AsVO4 (space group Cmcm, orthorhombic)
functional: r2SCAN+rVV10
net magnetization: 0.33 μB/atom

Ba2CuMoSe6 (space group I4/m, tetragonal)
functional: AM05
net magnetization: 0.13 μB/atom

RbK2Mn2F7 (space group I4/mmm), +1% biaxial strain in the (001) plane
functional: PBE0
remark: not the ground state
net magnetization: 0.83 μB/atom

NaTiV2O6 (space group Cm, monoclinic)
functional: r²SCAN
net magnetization: 0.30 μB/atom

FePd2PtNi4 (space group P4mm, tetragonal)
functional: PBE
net magnetization: 0.83 μB/atom

YBaCuMnO5 (space group P4mm)
functional: PBE
net magnetization: 0.41 μB/atom

Fe2CoPtB4 (space group Pm, monoclinic)
functional: PBEsol
net magnetization: 0.12 μB/atom

Rb3VSi2O7 (space group Cmcm, orthorhombic)
functional: PBE+U
net magnetization: 0.15 μB/atom

CsFe2SiAs (space group I4mm, tetragonal), in the ferromagnetic phase
functional: PBEsol
net magnetization: 0.48 μB/atom

MnSb (space group P63/mmc), at 7.5 GPa
functional: PW91
net magnetization: 1.01 μB/atom
expt.: MnSb (P63/mmc) at ambient pressure: net moment = 1.8 μB/atom

Al2Mo (space group Fm-3m, cubic)
functional: PBEsol
remark: doubtful
net magnetization: 0.22 μB/atom

CoFe (space group P-3m1, trigonal), -1% (10-10) biaxial strain
functional: PBEsol
remark: doubtful
net magnetization: 0.00 μB/atom
expt.: unstrained CoFe (ordered CsCl type, Pm-3m): saturation moment per atom = 2.5 μB (298 K, atomically ordered, approximate value)

α-FeSO4 (space group Cmcm), -2.4% uniaxial strain along [100]
functional: PBE+U
net magnetization: 0.67 μB/atom

Co3Cu4 (space group R-3m), +1% biaxial strain in the (0001) plane
functional: PBEsol
net magnetization: 0.67 μB/atom

NiSc (space group Pm-3m), on the lattice of NiTi
functional: PBEsol
net magnetization: 0.00 μB/atom

Mn2NiO3 (space group P-3m1, trigonal), -1.6% strain applied along the [0001] axis
functional: PBE
remark: doubtful: the cells may differ in a second way, such as a distortion that only some of them made, so their differences needn't come from the stated change
net magnetization: 1.75 μB/atom

NiZn5O6 (space group P3m1, trigonal), -1% (0001) biaxial strain
functional: PBEsol
remark: doubtful
net magnetization: 0.17 μB/atom

Mn2FeCo (space group P4/mmm), +2% uniaxial strain along [001]
functional: LDA
net magnetization: 1.72 μB/atom

MnCoPd2 (space group Pmmm, orthorhombic)
functional: PBE
net magnetization: 1.59 μB/atom

MnZnPCl, 2D form
functional: PBE
remark: not the ground state
net magnetization: 1.24 μB/atom

B2 nickel monoaluminide, fixed IrAl cell
functional: LDA+SOC
net magnetization: 0.00 μB/atom

K3MnB2O6 (space group Pnnm, orthorhombic)
functional: r²SCAN
net magnetization: 0.33 μB/atom

Ba2FeNbO6 (barium iron niobate) (space group P4/mmm, tetragonal)
functional: PBEsol
remark: not the ground state
net magnetization: 0.38 μB/atom

V3PdZn8 (space group P4/mmm)
functional: LDA
remark: not the ground state
net magnetization: 0.05 μB/atom